Simulation summary

WC predicts that InScYN3 (I4mm) (under biaxial strain of -2% in the (100) plane) (remark: doubtful) has a me* of 0.27 m₀.

PBEsol predicts that Zn2AgBiO4 (Pmc21) (+4.5% biaxial strain in the (001) plane) has a maximum distance from O to its first-shell neighbors of 2.174 angstrom and a strain perpendicular to the (001) plane of -2.713 %.

r2SCAN predicts that beta-tungsten monoboride (under 5 GPa pressure) has a maximum distance from B to its first-shell neighbors of 1.855 angstrom and a relative volume change of -1.351 %.

SevenNet-0 (machine-learned potential) gives Ca2NI (R-3m) a lowest zone-center optical phonon frequency (negative if imaginary) of 76.55 1/cm.

PBE gives CoFe (P-6m2) (-1.5% biaxial strain in the (0001) plane) (remark: without LO-TO splitting) a highest phonon wavenumber at q = 0 (without LO–TO splitting) of 302 1/cm.

Experimentally, unstrained BaRuO3 (3C cubic perovskite, Pm-3m) has a saturation moment per atom of 0.16 μB. r2SCAN predicts that cubic barium ruthenium trioxide (with the lattice vectors of BaFeO3) (remark: doubtful) has a magnetic moment per atom of 0.42 μB per atom.

AM05 gives TiFeLa2O6 (P4/mmm) (under 1.5 GPa pressure) a density of states within about 0.2 eV of the Fermi energy of 0.282 states/eV per atom, a spin polarization near EF of -67.59 % and a largest on-site spin moment of 3.130 μ_B.

PBEsol predicts that TiZrHf2O8 (I-4) has a calculated band-gap energy of 3.40 eV.

HSE06 predicts that HgZnSe2 (P3m1) (at 1.5 GPa) has a calculated band-gap energy of 0.66 eV.

rev-vdW-DF2 gives Re2Mo2SSe7 (P3m1) a calculated band-gap energy of 0.00 eV.

r2SCAN predicts that BaCaTi2O6 (P4/mmm) (+1.6% uniaxial strain along [110], other dimensions held) has a me* of 0.63 m₀.

PBEsol gives VTaO5 (Cm) (+1.5% axial strain in the [100] direction) a length of lattice vector a of 12.58 angstrom, a cell parameter along the b axis of 3.715 angstrom, a cell parameter along the c axis of 3.878 angstrom, a density of 5.715 g cm⁻³, an average nearest-neighbor distance ⟨dNN⟩ of 1.798 angstrom and a min. Ta–1NN distance of 1.877 angstrom.

PET-OMAD-S (machine-learned potential) gives TiSiC2 (P3m1) (+1.5% axial strain in the [1-100] direction) a strain-induced change in total energy of 2.140 meV/atom and a uniaxial stress σ (positive in tension) of 3.910 GPa.

LDA gives NbTa2N3 (Ima2) a V/N of 11.0 A^3/atom.

When InGaZnO4 (R-3m) is measured, the band gap is 3.27 eV (powder, optical gap). HSEsol predicts that indium gallium zinc oxide (InGaZnO4) (R3m) has a calculated band-gap energy of 2.90 eV.

revPBE predicts that HgAu (P63/mmc) (with the lattice vectors of AuSn) has a density of states within about 0.2 eV of the Fermi energy of 0.240 states/eV per atom and a mean carrier speed at the Fermi energy of 11.54 10⁵ m/s.

RPBE gives a sheet of MoS2 a calculated band-gap energy of 1.51 eV.

HSE06 predicts that PbSc2Te4 (R-3m) has a calculated band-gap energy of 1.05 eV.

LDA predicts that BiBe2Br (P3m1) has a ΔEf of 0.29 eV per atom.

GW (G0W0 from PBE) predicts that MoSi2-type Al2Os (under biaxial strain of +1.6% in the (001) plane) has a calculated Eg^dir of 1.633 eV.

Experiment gives FePS3 (C2/m) an ordered moment of 4.52 μB (monoclinic layered, single crystal, for Fe, 2 K, single-crystal neutron diffraction). optB88-vdW predicts that iron thiophosphate (FePS3) (C2/m) has a largest on-site spin moment of 3.338 μ_B.

r²SCAN+rVV10 predicts that MgPd (Pm-3m) (on the lattice of MgAg) (remark: without LO-TO splitting) has a highest phonon wavenumber at q = 0 (without LO–TO splitting) of 190 1/cm.

In experiments on PbZr0.5Ti0.5O3 (alloy), the static permittivity is 625 (bulk ceramic). PBE gives lead zirconate titanate 50/50 (Pb2ZrTiO6) (Pmm2) (input geometry: Pmm2, No. 25) a static k value of 142.7.

SevenNet-l3i5 (machine-learned potential) predicts that L12 AuAg3 (Pm-3m) (with the lattice vectors of Ag3In) has a polycrystalline longitudinal sound velocity of 2.901 km s⁻¹, an aggregate shear-wave velocity VS of 1.132 km s⁻¹ and a Debye temperature from elastic wave velocities of 142.9 K.